Calculated properties

Compound & Symmetry & Case & Method & Remark & Cell volume per atom [Å3/atom] & experiment \\
\hline
intermetallic Fe$_{2}$Co$_{2}$Ni & R3m & - & PBEsol & - & 10.7 & - \\
Ta2NbCN2 & Amm2 & - & PET-OMat-S (machine-learned potential) & - & 11.8 & - \\
HfMoN2 & P-6m2 & - & PBE & - & 10.9 & - \\
TaWMo$_{4}$P$_{6}$ (tantalum tungsten molybdenum phosphide) & Pmm2 & biaxially strained by +0.8% in the (010) plane & PET-MAD-S 1.6 (machine-learned potential) & - & 14.8 & - \\
HfZr3O8 & Cmmm & - & PBEsol & - & 10.8 & - \\
Re3Mn3In2C2 & Pmmm & - & PET-OMat-S (machine-learned potential) & not the ground state & 13.6 & - \\
Ga2NP & Cm & - & PET-MAD-S 1.6 (machine-learned potential) & - & 15.4 & - \\
InPbSi (indium lead silicide) & P6$_{3}$/mmc & under 1.5 GPa pressure & PBEsol & - & 23.2 & - \\
intermetallic Ir$_{2}$Cu$_{3}$Al$_{3}$ & P$\bar{6}$m2 & under 6 GPa pressure & PBE & - & 14.3 & - \\
hexagonal La$_{2}$O$_{3}$ & P$\bar{3}$m1 & - & PBE & - & 16.6 & La2O3 (Ia-3): volume = 18.62 Å³/atom (diffraction) \\
TaSnSi8C10 & R3m & - & GFN1-xTB (tight binding) & - & 11.7 & - \\
B3 MgTe & - & - & PBEsol+D3(BJ) & - & 32.8 & MgTe (P63mc): volume = 33.00 Å³/atom (diffraction) \\
W$_{2}$Mo$_{5}$N$_{7}$ (tungsten molybdenum nitride) & P$\bar{6}$m2 & - & PBE & - & 10.3 & - \\
Al$_{3}$PN$_{2}$ & Cmc2$_{1}$ & -1.5% uniaxial deformation along [001] & CHGNet 0.3.0 (machine-learned potential) & - & 13.2 & - \\
SiSn & R3m & - & GFN1-xTB (tight binding) & - & 27.5 & - \\
CdSb (cadmium antimonide) & Pbca & biaxially strained by -2% in the (010) plane & PET-OMAD-S (machine-learned potential) & - & 27.6 & unstrained CdSb (Pbca): volume = 28.46 Å³/atom (diffraction) \\